Ga2Al2PSb3 (space group Cm) by PBEsol => ΔE$_f$ -0.17 eV per atom
CdI2-type zirconium ditelluride by rVV10 => average DOS within approximately ±0.2 eV of the Fermi level 0.318 states/eV per atom, average Fermi velocity 4.190 10⁵ m/s
PbP$_2$O$_6$ (space group No. 12) by PBEsol+U (remark: doubtful) => electron effective mass m* 0.58 m_e
wolframite-type indium vanadate, (001)-plane biaxial strain: +3% by r2SCAN => V/N 11.4 Å³/atom; vs lab value: unstrained InVO4 (Cmcm): volume 13.53 Å³/atom (diffraction)
Na2N3I (space group P4/mbm) by SevenNet-l3i5 (machine-learned potential) => V/N 20.0 Å³/atom
SnGeSi$_6$ (space group No. 25), P = 3 GPa by PET-OMAD-S (machine-learned potential) => V/N 21.1 Å³/atom
Sr$_2$AgCd (space group No. 38), fixed Sr$_2$AgZn cell by r2SCAN => average DOS within approximately ±0.2 eV of the Fermi level 0.660 states/eV per atom, average Fermi velocity 4.402 10⁵ m/s
PtTiCuAl$_3$ (space group No. 25) by PET-OMAD-S (machine-learned potential) => ΔE$_f$ -0.45 eV per atom
Na$_2$PdF$_3$Br (space group No. 38) by OFR2 (remark: doubtful: the gap is so narrow that the bands may be inverted) => electron effective mass m* 0.82 m_e
ScIr$_3$B$_2$ (space group No. 191) by r2SCAN => c-axis resistivity scaling figure of merit (ρ$_{0λ}$) 15.49 10⁻¹⁶ Ω m²
GaIn3As2PSb (space group Cm) by HSE12s => calculated VBM–CBM gap 0.48 eV
W$_2$RhAl (space group No. 139) by PBEsol => V/N 14.7 Å³/atom
WRuCoCu (space group No. 47) by r²SCAN+rVV10 => calculated VBM–CBM gap 0.00 eV
AuPd$_2$Sn (space group No. 156) by WC => average DOS within approximately ±0.2 eV of the Fermi level 0.486 states/eV per atom, average Fermi velocity 5.281 10⁵ m/s
post-perovskite calcium stannate, uniaxial strain ε = +1% along [100] by GW (G0W0@PBEsol) => calculated smallest direct gap 4.118 eV
NiZrO$_3$ (space group No. 148) by optB88-vdW => maximum local spin moment 1.553 Bohr magnetons
PbHgSn$_2$Se$_4$ (space group No. 12) by vdW-DF3-opt2 (remark: doubtful: it includes the strain energy of another functional's geometry) => ΔE$_f$ -0.38 eV per atom
CsRbLi$_4$BiSb (space group No. 25), P = 4 GPa by HSE06 => lattice parameter along the a axis 4.635 Å, unit-cell edge length b 7.105 Å, unit cell dimension c 6.434 Å, volumetric mass density 4.521 g/cm³, ⟨d$_{NN}$⟩ 2.879 Å, min. Rb–1NN distance 3.376 Å
MgAl$_2$GeN$_4$ (space group No. 82) by AM05 => electron effective mass m* 0.25 m_e
WMo2 (space group Cmcm) by MS-PBEl => average DOS within approximately ±0.2 eV of the Fermi level 0.540 states/eV per atom
Fe$_2$Si (diiron silicide) (space group No. 164), [0001]–[11$\bar{2}$0] shear strain: +1.5% by PBEsol => calculated VBM–CBM gap 0.00 eV
MgAgAsO$_4$ (space group No. 63) by r2SCAN => lowest zone-center optical phonon frequency (negative if imaginary) 53.48 1/cm
Rb$_2$ZrBr$_5$I (space group No. 107) by HSE06 => calculated VBM–CBM gap 3.39 eV
Ga$_5$N$_2$As$_3$ (space group No. 119) by r2SCAN (remark: without LO-TO splitting) => highest Γ-point phonon frequency 490 1/cm